## davemaoite (calcium metasilicate) [No. 221]
optPBE-vdW results
mean atomic volume: 9 Å³ per atom
experimental value: CaSiO3 (P-1): volume 12.18 Å³/atom (diffraction)

## Sc2Si [I4/mcm]
DFT-r2SCAN results
mean atomic volume: 20 Å³ per atom

## BiTiO3 [R-3c]
DFT-r2SCAN results
mean atomic volume: 12 Å³ per atom

## SnSi5 [No. 119], uniaxially strained by +1.5% along [001]
PET-OMAD-S (machine-learned potential) results
mean atomic volume: 22 Å³ per atom

## Ca2MgNSb [No. 123]
PET-OMat-S (machine-learned potential) results
mean atomic volume: 21 Å³ per atom

## V3Mn2Co [No. 123]
PET-OMat-S (machine-learned potential) results
mean atomic volume: 12 Å³ per atom

## YSc6GaN8 [No. 65]
DFT-HSE06 results
mean atomic volume: 11 Å³ per atom

## Cs2NiF5 [No. 123], uniaxially strained by -1.2% along [001]
DFT-PBEsol results
mean atomic volume: 20 Å³ per atom

## As2S3 [Pnma]
rVV10 results
mean atomic volume: 23 Å³ per atom
experimental value: As2S3 (P21/c): volume 23.38 Å³/atom (diffraction)

## BaCaHgF6 [No. 44]
TM results
mean atomic volume: 16 Å³ per atom

## SrCa3Ag6In2 [R3m]
DFT-PBEsol results
mean atomic volume: 23 Å³ per atom

## VAu4 [No. 139]
DFT (LDA) results
mean atomic volume: 16 Å³ per atom